Computed values

2H delafossite CuInO2
functional: PBE
ρ: 6.137 g cm⁻³
mean nearest-neighbour distance: 1.938 Å
a-axis lattice constant: 3.360 Å
length of lattice vector c: 11.65 Å
smallest separation between any copper atom and another atom: 1.846 Å

InS, sheet, +1.6% uniaxial strain in its plane, at right angles to a shortest lattice vector
functional: HSE06
VBM depth below vacuum: 6.84 eV

SnZnTe2, sheet, +3% biaxial strain in its plane
functional: PBE
reciprocal of the direction-averaged inverse hole effective mass: 0.738 m₀
total energy per atom referenced to zero strain: 12.96 meV atom⁻¹
mean normal membrane stress (tension positive): 1.612 N/m

TiTaGe2 in Pmm2, -2% biaxial strain in the (100) plane
functional: MACE-MPA-0 (machine-learned potential)
total energy per atom referenced to zero strain: 4.756 meV atom⁻¹
avg. in-plane stress (+ = tension): -1.944 GPa

MoTe2, free-standing 2D crystal, strained +3% along both in-plane axes
functional: PBE
mean nearest-neighbour distance: 2.757 Å
z_max − z_min of the atomic positions: 3.541 Å
min. Mo–1NN distance: 2.757 Å
maximum first-shell Mo–neighbour separation r_max: 2.757 Å

ZrPt2NiGe4 in Pm
functional: PBEsol
atomic volume: 16.5 Å^3/atom

Mo4SeTe7 in P3m1, ε = +1% along [1-100], all other strain components zero
functional: rev-vdW-DF2
reciprocal of the direction-averaged inverse hole effective mass: 1.376 m₀
total energy per atom referenced to zero strain: 0.881 meV atom⁻¹
uniaxial tensile stress (negative in compression): 1.233 GPa

Ba2CaTi3O9 in P-3m1
functional: LDA
remark: doubtful: it includes the strain energy of another functional's geometry
ΔEf: -3.54 eV atom⁻¹

WPtS2Se2 in P2/m
functional: rVV10
electronic DOS in a window of about ±0.2 eV centered on the Fermi energy: 0.559 states/eV per atom

Pb6Sn2Se7Te in Pm
functional: r2SCAN
remark: doubtful: it includes the strain energy of another functional's geometry
ΔEf: -0.57 eV atom⁻¹

Hf2Zr3S10 in I4/mmm
functional: PBE
atomic volume: 20.3 Å^3/atom

WO3 in Pm-3m
functional: vdW-DF-cx
atomic volume: 13.9 Å^3/atom
measured: WO3 (P21/c): volume = 13.24 Å³/atom (diffraction)

HfZrO4 in P-4m2, +2% biaxial strain in (001), no Poisson relaxation
functional: SevenNet-0+D3(BJ) (machine-learned potential)
remark: without LO-TO splitting
highest optical phonon frequency at Γ: 614 cm^-1

GeSn5N8 in Pm, +1% biaxial strain in the (001) plane
functional: PBE
remark: doubtful: the gap is so narrow that the bands may be crossed or inverted
calculated smallest direct gap: 0.096 eV

Sc4GeO8 in C2/m
functional: PBE
ρ: 3.942 g cm⁻³
mean nearest-neighbour distance: 1.990 Å
a-axis lattice constant: 12.27 Å
b-axis length: 3.124 Å
length of lattice vector c: 10.03 Å
β (conventional cell): 123.5 deg

1T-TiSe2, -1.5% (0001) biaxial strain
functional: PBE+D3(BJ)
strain perpendicular to the (0001) plane: 0.856 %

Mn2AsCl in P4mm
functional: vdW-DF-cx
remark: doubtful: it relaxed to a cell whose proportions differ from the given one's by over 8%
atomic volume: 19.9 Å^3/atom

PbCdH4 in P4/mmm, at 2 gigapascals
functional: r2SCAN
electronic DOS in a window of about ±0.2 eV centered on the Fermi energy: 0.075 states/eV per atom

Y4GaN5 in R-3m
functional: SCAN
calculated smallest direct gap: 1.565 eV

In3O4I in P4/mmm
functional: PBEsol
ΔEf: -1.22 eV atom⁻¹

Co3NiSi4 in P2_1, +3% (100) biaxial strain
functional: PBE
maximum first-shell Co–neighbour separation r_max: 2.844 Å
strain perpendicular to the (100) plane: -2.295 %

Al4SbPAs2 in Pm
functional: PBEsol
reciprocal of the direction-averaged inverse hole effective mass: 0.239 m₀
polycrystalline shear modulus in the Voigt-Reuss-Hill approximation: 37.21 GPa
Young's modulus E in the Hill approximation: 94.64 GPa
Poisson's ratio νH in the Hill approximation: 0.272
theoretical Vickers hardness (Hv, empirical model): 5.618 GPa

Cd3ZnTe2Se2 in Amm2, -1.2% [001] uniaxial strain
functional: r2SCAN
average electron effective mass: 0.10 m₀

TiSnS2Se2 in P3m1, -3% (0001) biaxial strain
functional: PBE+D3(BJ)
atomic volume: 21.1 Å^3/atom